Calculated properties

Calculations on Hg6S3SeTe2 (P3m1) with LDA yield an average volume per atom of 28.0 Å³/atom.
Calculations on Cu<sub>2</sub>ClBr (P3m1) with optB88-vdW yield an average volume per atom of 21.7 Å³/atom.
Calculations on Al<sub>2</sub>PAs (R3m) with PBE yield an average volume per atom of 22.2 Å³/atom.
With GFN1-xTB (tight binding), we obtain for Si2CGe (Pm) an average volume per atom of 16.7 Å³/atom.
With LDA, we obtain for anatase hafnia an average volume per atom of 13.5 Å³/atom. When HfO2 (P21/c) is measured, the volume is 11.53 Å³/atom (diffraction).
With SevenNet-0 (machine-learned potential), we obtain for bismuth arsenide (BiAs) (R3m) an average volume per atom of 29.2 Å³/atom.
With PBE, we obtain for AlIn<sub>2</sub>GaN<sub>2</sub>As<sub>2</sub> (P2) (+0.8% [010] uniaxial strain) an average volume per atom of 19.2 Å³/atom.
Calculations on Ti3C2Si (P63/mmc) (+1.6% biaxial strain in the (0001) plane) with LDA yield an average volume per atom of 11.7 Å³/atom. As measured, unstrained Ti3C2Si (P63/mmc) has a volume of 12.06 Å³/atom (diffraction).
Calculations on HfZr<sub>2</sub>Nb<sub>2</sub>N<sub>5</sub> (I4mm) (under 20 GPa pressure) with PET-OMAD-S (machine-learned potential) yield an average volume per atom of 10.5 Å³/atom.
With LDA, we obtain for CsNS (Amm2) an average volume per atom of 23.4 Å³/atom.
Calculations on PbGeCSe (P3m1) with LDA yield an average volume per atom of 19.0 Å³/atom.
Calculations on Ba2ZrTiO6 (P4/mmm) (-1.5% biaxial strain in the (110) plane) with PET-OMAD-S (machine-learned potential) yield an average volume per atom of 13.3 Å³/atom.
With rev-vdW-DF2, we obtain for SnPbSTe (R3m) (under 4.5 GPa pressure) an average volume per atom of 26.9 Å³/atom.
With PBEsol, we obtain for TiV<sub>2</sub>NbO<sub>8</sub> (Cmmm) an average volume per atom of 10.4 Å³/atom.
Calculations on anatase-type zirconium dioxide with PBE yield an average volume per atom of 14.6 Å³/atom. When ZrO2 (P21/c) is measured, the volume is 11.73 Å³/atom (298 K, diffraction).
Calculations on Ba3ZrSn2O9 (Cmmm) with rigid-ion Morse (force field) yield an average volume per atom of 14.3 Å³/atom.